Formula  Symmetry  System  Method  Remark  Result  experiment
α-Ta₂C  P-3m1  -  r2SCAN+SOC  -  volume per atom 13.8 Å3/atom  volume 13.77 Å³/atom (293 K, diffraction)
MoLi₃Se₃F₃  R3  -  optB88-vdW  -  density of electronic states g(E) within roughly 0.2 eV on either side of the Fermi level 0.056 states/eV per atom  -
Re₂WS₅Te  Cm  -  LDA  -  density of electronic states g(E) within roughly 0.2 eV on either side of the Fermi level 0.416 states/eV per atom  -
ZnNb₂C  P6₃/mmc  (10-10) biaxial strain, ε_∥ = +2%, ε_⊥ = 0  WC  -  density of electronic states g(E) within roughly 0.2 eV on either side of the Fermi level 0.408 states/eV per atom; strain energy E_s 13.80 meV atom⁻¹; average in-plane stress (tensile positive) 7.108 GPa  -
MgZn4Se3Te2  R3m  +1% biaxial strain in the (0001) plane  r2SCAN+rVV10  -  volume per atom 25.9 Å3/atom  -
Al₃PtTi₂  Cmmm  -  PET-OMat-S (machine-learned potential)  without LO-TO splitting  highest Γ-point phonon frequency 342 cm⁻¹  -
Zn₂HgCd₃Te₆  Cm  -  rev-vdW-DF2  -  calculated minimum direct band gap 0.332 eV  -
PbK₂I₄  C2/m  -  PBEsol  -  lowest Γ-point phonon frequency excluding acoustic modes (imaginary reported as negative) 35.23 cm⁻¹; mean clamped-ion dielectric constant 4.383; zero-frequency electronic refractive index (directional average) 2.094  -
BiIrTi  F-43m  -  PBEsol  without LO-TO splitting  highest Γ-point phonon frequency 202 cm⁻¹  -
Zn₃HfAl₂  P4/mmm  -  r2SCAN  -  c-axis resistivity–mean free path product 46.28 10⁻¹⁶ Ω m²  -
BaLi₄Sb₂  R-3m  -  PBEsol  doubtful  mean clamped-ion dielectric constant 10.02; zero-frequency electronic refractive index (directional average) 3.166  -
CuNiBa₂As₂  P-6m2  lattice fixed to that of Ba₂NiAuAs₂  PBEsol  doubtful: two programs disagree under PBEsol  c-axis Drude plasma frequency 0.363 eV; c-axis resistivity–mean free path product 452.4 10⁻¹⁶ Ω m²  -